Calculated properties

When Bi₂ZnB₂O₇ (No. 32) is calculated with optB86b-vdW, the bulk modulus B is 103 GPa. We ran vdW-DF3-opt2 on rock-salt CaTe and found that its bulk modulus B is 40 GPa. Measurements on it find a bulk modulus of 41.8 GPa (rocksalt). We ran revPBE on RbTiO(PO4) (Pna21) and found that its bulk modulus B is 69 GPa. We ran HSE06 hybrid DFT on spinel CdCr₂Se₄ (No. 227) and found that its bulk modulus B is 73 GPa. When it is measured, the bulk modulus is 81 GPa (powder, 300 K, synchrotron XRD in helium). We ran revPBE on CsCl-type CsBr (No. 221) and found that its bulk modulus B is 9 GPa. Measurements on CsBr (Pm-3m) find a bulk modulus of 16.7 GPa. We ran HSE06 hybrid DFT on α-Li₂IrO₃ (No. 12) and found that its bulk modulus B is 100 GPa. Experimentally, Li2IrO3 (C2/m) has a bulk modulus of 106 GPa (single crystal, synchrotron single-crystal XRD to 3.8 GPa). When CdSb (No. 61) is calculated with revPBE+D3, the bulk modulus B is 49 GPa. When zircon (ZrSiO₄) is calculated with rev-vdW-DF2, the bulk modulus B is 215 GPa. Experimentally, it has a bulk modulus of 225 GPa (zircon).